{"formula": "Tl2SnCl4F2", "sg": "C2/m", "xc": "HSE06+D3", "calculated minimum direct band gap [eV]": 4.96, "calculated fundamental gap including spin–orbit effects [eV]": 4.77, "density ρ [g/cm³]": 4.79, "E_hull (compound itself excluded from the hull) [meV/atom]": 26}
{"formula": "(110)-oriented BeGeSb2 surface", "sg": "I-42d", "xc": "r²SCAN+rVV10", "specific surface energy [J m-2]": 0.90}
{"formula": "Ta16C8SbAs7", "sg": "P-6m2", "xc": "r²SCAN", "total magnetic moment per atom [μ_B/atom]": 0.00}
{"formula": "nickelphosphide (Ni3P)", "expt.": "bulk modulus 195 GPa (295 K, synchrotron XRD in a diamond anvil cell with neon)", "xc": "r²SCAN", "bulk modulus [GPa]": 221}
{"formula": "Hf7As4", "sg": "C2/m", "xc": "r²SCAN", "remark": "the magnetic order is undecided", "total magnetic moment per atom [μ_B/atom]": 0.05}
{"formula": "C4H10N2S", "sg": "P21/c", "xc": "r²SCAN+rVV10", "G [GPa]": 4, "Young's modulus [GPa]": 12}
{"formula": "RaCu2BiSb", "sg": "P4/nmm", "case": "(111) surface", "xc": "RPBE", "DFT-RPBE adsorption energy E_ads of H [eV]": 0.17, "DFT-RPBE adsorption energy E_ads of S [eV]": -0.71, "ΔE_H* − ΔE_S* (RPBE) [eV]": 0.88}
{"formula": "(211)-oriented LaPd2Ge surface", "sg": "Pnma", "xc": "r²SCAN", "remark": "perhaps lowered by a distortion", "specific surface energy [J m-2]": 1.04}
{"formula": "Pd8C", "sg": "Fm-3m", "case": "spin polarization neglected", "xc": "r²SCAN", "V/N [Å3/atom]": 14.2}
{"formula": "Mg3MoN4", "sg": "Pmn21", "xc": "r²SCAN", "enthalpy of formation [eV per atom]": -1.00}
{"formula": "MgHf3N4", "sg": "Pm-3m", "xc": "r²SCAN, Reuss's bound at 300 K", "r2SCAN Reuss-averaged bulk modulus at room temperature [GPa]": 250.0}
{"formula": "(211)-oriented Ca2SnGe2 surface", "sg": "P4/mbm", "xc": "r²SCAN", "specific surface energy [J m-2]": 0.68}
{"formula": "Gd16Bi15PO48", "sg": "R3", "xc": "r²SCAN", "G [GPa]": 33, "Young's modulus [GPa]": 85}
{"formula": "(011)-oriented double perovskite NaLa2TaO6 surface", "xc": "DD-RSH-CAM, as a correction to r²SCAN+rVV10", "remark": "about 1.7 eV more on a face of like energy", "depth of the valence band maximum below the vacuum level from DD-RSH-CAM [eV]": 5.99, "DD-RSH-CAM electron affinity [eV]": -0.99}
{"formula": "LiAlSe2", "sg": "Pna21", "xc": "DD-r²SCANH with spin-orbit coupling", "excess of the smallest direct bandgap over the fundamental bandgap at the DD-r2SCANH level [eV]": 0.00}
{"formula": "Er2TeSe2", "sg": "Immm", "xc": "HSE", "remark": "4f levels left out", "calculated minimum direct band gap [eV]": 2.59, "calculated fundamental gap including spin–orbit effects [eV]": 1.85}
{"formula": "CsAgTe", "sg": "Pmma", "xc": "HSE", "calculated minimum direct band gap [eV]": 2.19}
{"formula": "Mg2CdTe3", "sg": "Cc", "xc": "HSE", "calculated bandgap energy [eV]": 2.70}
{"formula": "BiInO3", "sg": "Pna21", "xc": "r²SCAN+rVV10, without spin-orbit coupling, averaged at 300 K, over all directions", "average hole effective mass [m_e]": 2.91}
{"formula": "Mg2ZnS3", "sg": "Cc", "xc": "HSE", "calculated minimum direct band gap [eV]": 4.16}
{"formula": "(110)-oriented Zr3Al3N surface", "sg": "Fd-3m", "xc": "r²SCAN", "specific surface energy [J m-2]": 1.84}
{"formula": "(130)-oriented Sr2La2O5 surface", "sg": "Cmcm", "xc": "r²SCAN+rVV10", "E_vac − E_VBM [eV]": 3.63}
{"formula": "Ag2HfTe3", "sg": "C2/m", "xc": "HSE", "calculated bandgap energy [eV]": 1.05}
{"formula": "(331)-oriented Ni2NbSn surface", "sg": "Fm-3m", "case": "spin polarization neglected", "xc": "r²SCAN", "vacuum work function [eV]": 4.60}
{"formula": "kesterite Cu2BeSnS4", "xc": "r²SCAN+rVV10", "bulk modulus [GPa]": 86}
{"formula": "Heusler Co2FeGe", "sg": "Fm-3m", "xc": "r²SCAN", "V/N [Å3/atom]": 11.6}
{"formula": "La2(SeO3)3", "sg": "Pnma", "xc": "r²SCAN", "total magnetic moment per atom [μ_B/atom]": 0.00}
{"formula": "(111)-oriented Ba3Al2N4 surface", "sg": "Pnna", "xc": "r²SCAN", "specific surface energy [J m-2]": 0.80}
{"formula": "(10-12)-oriented LiTmTe2 surface", "sg": "P-3m1", "xc": "r²SCAN+rVV10", "specific surface energy [J m-2]": 0.52}
{"formula": "CrAl7", "sg": "Fm-3m", "xc": "r²SCAN", "total magnetic moment per atom [μ_B/atom]": 0.44}
{"formula": "K3Ta(O2)4", "sg": "I-42m", "xc": "HSE", "calculated minimum direct band gap [eV]": 5.60}
{"formula": "MgTa2N3", "sg": "P63/mcm", "case": "N self-interstitial (N(i))", "xc": "the study of a defect (r²SCAN, against HSE06's band edges)", "mid-gap defect formation energy in the most favourable chemical-potential limit [eV]": 4.75, "interstitial E_f at EF = Eg/2 (elemental chemical potential) [eV]": 3.72}